compound  symmetry  system  method  cell volume per atom [Å3/atom]  expt.
La$_{3}$Ti$_{2}$N$_{3}$O$_{4}$  I$\bar{4}$m2  -  PBEsol  13.0  -
TiTaW  Imma  -3.6% [001] uniaxial strain  EAM (force field)  17.9  -
TiMoC2  R-3m  -  PBEsol  10.0  -
ordered InP$_{0.4}$As$_{0.6}$  R3m  -  rev-vdW-DF2  28.3  -
PtNiTe$_{2}$  R3m  -  PBEsol  20.7  -
CoFe  R$\bar{3}$m  -0.75% [0001] uniaxial strain  PET-OMat-S (machine-learned potential)  11.3  unstrained CoFe (Pm-3m): volume = 11.66 Å³/atom (diffraction)
indium(II) telluride-II  -  external pressure of 1 GPa  AM05  29.1  InTe (Fm-3m) at ambient pressure: volume = 29.22 Å³/atom (diffraction)
ScAuZr2O6  I-42m  -  SevenNet-l3i5 (machine-learned potential)  13.0  -
ordered NaI$_{0.75}$Cl$_{0.25}$  Pm$\bar{3}$m  -  PET-MAD-S 1.6+D3(BJ) (machine-learned potential)  29.8  -
Pd2MnNiO4  C2/m  -  PET-OMat-S (machine-learned potential)  11.5  -
Ca2PH  P-6m2  at 6 GPa  CHGNet 0.3.0 (machine-learned potential)  23.6  -
ordered Ge$_{2.5}$Si$_{0.5}$N$_{4}$  R$\bar{3}$m  -3.6% [1$\bar{1}$00] uniaxial strain  LDA  9.1  -
BaSrRu2O6  Amm2  -  MACE-MPA-0 (machine-learned potential)  13.2  -
ordered AlAs$_{0.5}$Sb$_{0.5}$  R3m  external pressure of 2 GPa  LDA  24.6  -
Cs$_{3}$BrI$_{2}$  C2/m  biaxially strained by +2% in the (010) plane  PBEsol  44.6  -
α-zirconium monosilicide  -  biaxially strained by -1.5% in the (001) plane  r2SCAN  17.3  unstrained ZrSi (Pnma): volume = 17.41 Å³/atom (diffraction)